mBEEF gives ordered Al2Sn0.5Si0.5S in I-4 a me* of 0.36 m0.
hybrid DFT (HSE06) predicts that Cs4CdBi2Cl12 in R-3m has a computed bandgap of 3.97 eV. Experimentally, it has an optical gap of 3.33 eV (powder, diffuse reflectance).
DFT-LDA gives wurtzite InAs in P63mc a computed bandgap of 0.00 eV. As measured, InAs (wurtzite, P63mc) has a band gap of 0.44 eV (nanostructure, 300 K, polarized photocurrent spectroscopy).
DFT (PBEsol) gives CsLaSn2O6 (cesium lanthanum tin oxide) in P4/mmm (ε_[001] = -1%, uniaxial) (remark: doubtful) a direction-averaged hole mass mh (harmonic mean) of 2.001 m0.
hybrid DFT (HSE06) predicts that Zr2Ni2GeSb in I-42d has a density of states within about 0.4 eV of the Fermi energy of 0.301 states/eV per atom.
HSE06+D3(BJ) gives TaPtSe4 (tantalum platinum selenide) in P-3m1 (P-3m1-type order, 50% pairs of dissimilar atoms) a computed bandgap of 0.00 eV.
DFT (PBEsol) gives Ca2ScBiO6 in Fm-3m (remark: doubtful) a me* of 0.51 m0.
hybrid DFT (HSE06) predicts that Mg2Ir3Ga in R-3m has an elastic stiffness constant C33 of 292.4 GPa, an elastic stiffness constant C44 of 59.09 GPa, a ν_VRH of 0.362, a polycrystalline longitudinal elastic wave velocity vl of 4.580 km/s, a polycrystalline transverse sound velocity of 2.132 km/s and a Debye characteristic temperature from elastic data of 283.4 K.
DFT (PBEsol) predicts that Na2TaBr6 (sodium tantalum bromide) in Fm-3m has a formation energy per atom of -1.22 eV/atom.
PET-MAD-S 1.6 (machine-learned potential) gives NbAu6Ag in C2/m (-1.2% uniaxial strain along [001]) a volume of 17.6 Å³ per atom.
DFT (r2SCAN) gives Fr2AgCl6 (francium silver chloride) in Fm-3m (under 1.5 GPa pressure) a lattice parameter a of 10.10 Å, a theoretical density of 4.944 g/cm^3, a mean NN distance of 2.685 Å, a shortest Cl–X distance (X in the first shell) of 2.431 Å, a distance from Cl to its farthest first-shell neighbor of 2.431 Å and a relative volume variation of -8.397 %.
BEEF-vdW gives ordered Sb2SSe0.5Te1.5 in Imm2 a formation energy per atom of 0.03 eV/atom.
PET-MAD-S 1.6 (machine-learned potential) predicts that Cs2PdZnBr6 (cesium palladium zinc bromide) in I4/mmm (remark: without LO-TO splitting) has a maximum zone-center phonon frequency (no LO-TO splitting) of 321 cm-1.
DFT-LDA gives Co4Au5 intermetallic in I4/mmm (spin-restricted) a density of states within about 0.4 eV of the Fermi energy of 2.096 states/eV per atom.
DFT-LDA gives MnMo7 intermetallic in P4/mmm ((100) in-plane biaxial strain of +1.6%) a total magnetic moment per atom of 0.08 μ_B/atom.
vdW-DF-cx predicts that B5AlP5As in P3m1 has a density of states within about 0.4 eV of the Fermi energy of 0.101 states/eV per atom.
DFT (r2SCAN) predicts that PbTi3O7 (lead titanium oxide) in P2_1/m (ε_[100] = -2%, uniaxial) has a strain-induced change in total energy of 3.110 meV/atom and an axial stress under uniaxial loading (tensile positive) of -3.934 GPa.
DFT (PBEsol) predicts that ordered Ta0.25Nb0.75As0.25P0.75 in Cm ((001) in-plane biaxial strain of -3%) has a volume of 15.4 Å³ per atom.
PBEsol+DMFT predicts that CsNiRhCl6 (cesium nickel rhodium chloride) in P-31m (+4.5% [11-20]/[1-100] shear strain) has a computed bandgap of 0.81 eV.
DFT (PBEsol) gives TiSi4C5 in R3m (remark: without LO-TO splitting) a maximum zone-center phonon frequency (no LO-TO splitting) of 882 cm-1.
DFT (r2SCAN) gives C7H11NO5 in P-1 (ε_[010] = -2%, uniaxial) (remark: doubtful) a direction-averaged hole mass mh (harmonic mean) of 5.792 m0.
rev-vdW-DF2 gives GaBN2 in Aem2 (lattice parameters set to AlBN2 values) a computed Eg^dir of 3.476 eV.
hybrid DFT (HSE06) predicts that Rb2TiWN4 (rubidium titanium tungsten nitride) in I-4 has a formation energy per atom of -0.81 eV/atom.
DFT (PBEsol) gives Sr2NaO2I in R-3m (remark: without LO-TO splitting) a maximum zone-center phonon frequency (no LO-TO splitting) of 444 cm-1.
hybrid DFT (HSE06) gives Ba4PtAg in C2/m a volume of 50.2 Å³ per atom.
r2SCAN+rVV10 predicts that SnNbSe4 (tin niobium selenide) in C2/m has a volume of 25.5 Å³ per atom.
DFT (r2SCAN) gives CdSc2SnO6 (cadmium scandium tin oxide) in R3 a lattice parameter a of 5.434 Å, a c of 14.56 Å, a theoretical density of 5.580 g/cm^3, a mean NN distance of 2.074 Å, a shortest Sc–X distance (X in the first shell) of 2.057 Å and a distance from Sc to its farthest first-shell neighbor of 2.213 Å.
DFT (r2SCAN) gives BiLuC3N6 in R3 ((0001) in-plane biaxial strain of -2%) a strain-induced change in total energy of 4.043 meV/atom and a direction-averaged in-plane stress σip (positive for tension) of -1.663 GPa.
DFT (PBEsol) gives fcc Fe a density of states within about 0.2 eV of the Fermi energy of 1.640 states/eV per atom, an average vF of 3.729 10⁵ m/s, a spin polarisation near the Fermi level of -8.89 % and a largest local magnetic moment (spin contribution) of 0.446 Bohr magnetons. Experimentally, Fe (Fm-3m) has an ordered moment of 0.7 μB (fcc, for Fe, metastable fcc phase).
DFT (r2SCAN) predicts that Rb2AgLaCl6 (rubidium silver lanthanum chloride) in Fm-3m has a computed Eg^dir of 4.046 eV.
DFT (r2SCAN) gives ordered Mg3Sn0.5Si0.5O in P4/mmm a theoretical density of 3.494 g/cm^3, a mean NN distance of 2.300 Å, a lattice parameter a of 6.030 Å, a c of 4.242 Å and an average distance from the Mg site to its 2 nearest neighbors of 2.129 Å.
hybrid DFT (HSE06) predicts that HgCd5S5Te in P3m1 (under 8 GPa pressure) has a volume of 24.2 Å³ per atom.